DFT results

- Tl$_2$ZnSiTe$_4$ (I$\bar{4}$2m, No. 121): r²SCAN formation enthalpy -0.4 eV atom⁻¹
- In$_8$Rh(PF$_6$)$_7$F$_6$ (P1, No. 1): r²SCAN formation enthalpy -2.5 eV atom⁻¹
- ordered Mg$_{0.5}$Hg$_{0.25}$Cd$_{0.25}$Se (I$\bar{4}$, No. 82): r²SCAN+rVV10 formation enthalpy -1.0 eV atom⁻¹
- cubic CaTiO$_3$: HSE06 formation enthalpy -3.2 eV atom⁻¹ [experiment: CaTiO3 (perovskite, Pnma): formation enthalpy -397 kcal/mol (298 K)]
- Sr2Ag2Al (Immm): r²SCAN formation enthalpy -0.3 eV atom⁻¹
- Bi$_{16}$Ge$_{16}$IrTe$_{47}$ (Cm, No. 8): r²SCAN+rVV10 formation enthalpy -0.2 eV atom⁻¹
- CaFe2O4-type BaHo$_2$O$_4$: r²SCAN formation enthalpy -3.6 eV atom⁻¹
- PtIn (P63/mmc): revTPSS formation enthalpy -0.4 eV atom⁻¹
- NaNd(CO$_3$)$_2$ (Pmc2$_1$, No. 26): r²SCAN formation enthalpy -2.3 eV atom⁻¹
- cubic SrFeO3 (Pm-3m): BEEF-vdW formation enthalpy -2.0 eV atom⁻¹
- bunsenite (NiO): r²SCAN+U+rVV10 formation enthalpy -1.2 eV atom⁻¹ [experiment: formation enthalpy -240 kJ/mol (rock salt)]
- Ba7Sr8MnO16 (C2/m): r²SCAN0 formation enthalpy -2.8 eV atom⁻¹
- BaMnPF (P4/nmm, No. 129): r²SCAN+rVV10 formation enthalpy -2.3 eV atom⁻¹
- Ti3InO (Cmcm): r²SCAN formation enthalpy -1.3 eV atom⁻¹
- Ti5C3Se2 (R-3m): r²SCAN formation enthalpy -1.2 eV atom⁻¹
- Mg$_2$ZnO$_3$ (P$\bar{3}$m1, No. 164): r²SCAN formation enthalpy -2.5 eV atom⁻¹
- Mg$_8$Al (C2/m, No. 12): r²SCAN+rVV10 formation enthalpy 0.0 eV atom⁻¹
- MoSiB (Cmcm, No. 63): r²SCAN formation enthalpy -0.3 eV atom⁻¹
- Y$_4$Al$_2$O (I4/mmm, No. 139): r²SCAN+rVV10 formation enthalpy -1.1 eV atom⁻¹
- Ca$_2$MnTaO$_6$ (P$\bar{1}$, No. 2): r²SCAN formation enthalpy -3.0 eV atom⁻¹
- GaMoO$_4$ (C2/m, No. 12): r²SCAN+U+rVV10 formation enthalpy -2.0 eV atom⁻¹
- Co2FeAl (Fm-3m): r²SCAN formation enthalpy -0.4 eV atom⁻¹ [experiment: Co2FeAl (alloy, Pm-3m): formation enthalpy -90 kJ/mol (298 K, high-temperature direct synthesis calorimetry)]
- EuZnIn$_2$Sn (I4mm, No. 107): r²SCAN+rVV10 formation enthalpy -0.4 eV atom⁻¹
- VTe$_2$I$_2$ (C2/m, No. 12): r²SCAN+D4 formation enthalpy -0.3 eV atom⁻¹
- Hf$_2$Si (I4/mcm, No. 140): LDA formation enthalpy -0.8 eV atom⁻¹ [experiment: formation enthalpy -190 kJ/mol, or -0.65 eV/atom (298 K)]
- perovskite DyFeO$_3$: r²SCAN+U formation enthalpy -2.9 eV atom⁻¹ [experiment: formation enthalpy -1370 kJ/mol (298.15 K, solid-state electrochemical cells and DSC)]
- Ba$_{15}$MgO$_4$F$_{24}$ (Cm, No. 8): PBE0 formation enthalpy -3.7 eV atom⁻¹
- ordered ZnSn$_{0.5}$Ge$_{0.5}$As$_2$ (I$\bar{4}$, No. 82): r²SCAN+rVV10 formation enthalpy -0.2 eV atom⁻¹
- Zr$_7$TaPd$_{16}$Ga$_8$ (Fm$\bar{3}$m, No. 225): r²SCAN formation enthalpy -0.7 eV atom⁻¹
- K$_2$ZnS$_2$ (Ibam, No. 72): r²SCAN formation enthalpy -1.3 eV atom⁻¹
- ZrW$_2$O$_8$ (P$\bar{3}$m1, No. 164): rev-vdW-DF2 formation enthalpy -2.6 eV atom⁻¹
- V3Sb4 (C2/m): r²SCAN+rVV10 formation enthalpy -0.3 eV atom⁻¹